DFT results

* MgCdS2 (space group P4/mmm), at 3 GPa: SCAN volume 18.4 Å³ per atom
* beta-magnesium molybdate: hybrid DFT (HSE06) volume 13.4 Å³ per atom [experiment: volume = 13.23 Å³/atom (293 K, diffraction)]
* orthorhombic Sb$_4$N$_6$Se (space group #58), external pressure of 2 GPa: hybrid DFT (HSE06) volume 15.2 Å³ per atom
* SrMg2P2O8 (space group R-3): MACE-MPA-0 (machine-learned potential) volume 11.8 Å³ per atom
* triclinic C$_4$H$_5$BrN$_2$O (space group #2), external pressure of 1 GPa: DFT (LDA) volume 9.5 Å³ per atom [experiment: C4H5BrN2O (P-1) at ambient pressure: volume = 11.53 Å³/atom (293 K, diffraction)]
* rhombohedral Gd$_2$Rh$_3$Al (space group #166): MACE-MPA-0 (machine-learned potential) volume 18.4 Å³ per atom
* cubic TiCu$_5$ (space group #216), uniaxial strain ∥ [110]: +0.5%: HISS volume 12.8 Å³ per atom
* Sc4Hf2TlIn (space group P4/mmm), +0.75% biaxial strain in the (001) plane: DFT-PBEsol volume 22.2 Å³ per atom
* cubic Co$_7$Pt (space group #225), under biaxial strain of +2% in the (001) plane: EAM (force field) volume 11.5 Å³ per atom
* tetragonal LaZn$_3$Al (space group #107), external pressure of 4 GPa: SevenNet-0 (machine-learned potential) volume 19.1 Å³ per atom
* YCuSi (space group P4/nmm): BEEF-vdW volume 18.5 Å³ per atom [experiment: YCuSi (P63/mmc): volume = 18.49 Å³/atom (diffraction)]
* monoclinic IrCuS$_4$ (space group #10): PBE0 volume 17.7 Å³ per atom
* orthorhombic LaSO (space group #64), under biaxial strain of -1.2% in the (010) plane: DFT (r2SCAN) volume 19.2 Å³ per atom [experiment: unstrained LaSO (Cmce): volume = 19.43 Å³/atom (diffraction)]
* orthorhombic AuPd$_3$ (space group #65), external pressure of 3 GPa: DFT (r2SCAN) volume 15.3 Å³ per atom
* monoclinic AsSbSTe$_2$ (space group #8): DFT-PBEsol volume 26.5 Å³ per atom
* tetragonal CaAg$_2$CuF$_8$ (space group #82): DFT-PBEsol volume 12.6 Å³ per atom
* SO3 (space group P21/c): r2SCAN+D3(BJ) volume 12.6 Å³ per atom [experiment: volume = 13.78 Å³/atom (diffraction)]
* monoclinic Na$_2$LiCa$_6$N$_3$Se$_3$ (space group #12): DFT (r2SCAN) volume 19.9 Å³ per atom
* monoclinic Ca$_2$Pd$_6$Ga (space group #12): PET-OMAD-S (machine-learned potential) volume 17.6 Å³ per atom
* Nb5Ge3 (space group I4/mcm), at 10 GPa: PET-MAD-S 1.6 (machine-learned potential) volume 15.9 Å³ per atom
* tetragonal MnPtRh$_2$ (space group #123), external pressure of 2.5 GPa: BEEF-vdW volume 14.3 Å³ per atom
* tetragonal PbAl$_2$S$_4$ (space group #97): PET-MAD-S 1.6 (machine-learned potential) volume 23.2 Å³ per atom
* monoclinic PbCdSn$_4$S$_6$ (space group #10), external pressure of 8 GPa: MACE-MPA-0 (machine-learned potential) volume 22.1 Å³ per atom
* hexagonal V$_4$HfSiN$_2$ (space group #187): HSE12s volume 11.8 Å³ per atom
* tetragonal Ni$_8$Ag (space group #139): MACE-MPA-0 (machine-learned potential) volume 11.7 Å³ per atom
* rhombohedral KReBr$_6$ (space group #148): DFT-PBEsol volume 31.9 Å³ per atom
* Ca4MgTe4S (space group Immm): PET-MAD-S 1.6 (machine-learned potential) volume 29.5 Å³ per atom
* NiAs-type PtSn (space group #194): hybrid DFT (HSE06) volume 20.2 Å³ per atom [experiment: volume = 19.81 Å³/atom (diffraction)]
* orthorhombic Ba$_2$Fe$_{13}$O$_{22}$ (space group #64): PET-OMat-S (machine-learned potential) volume 11.6 Å³ per atom
* orthorhombic RuW$_3$Ni$_2$Co$_2$Al$_8$ (space group #69): BEEF-vdW volume 13.5 Å³ per atom
* orthorhombic WCo$_5$Pd$_2$ (space group #69): DFT-PBEsol volume 12.0 Å³ per atom
* Fe4Ir2GaGe (space group P-4m2): HSEsol volume 13.0 Å³ per atom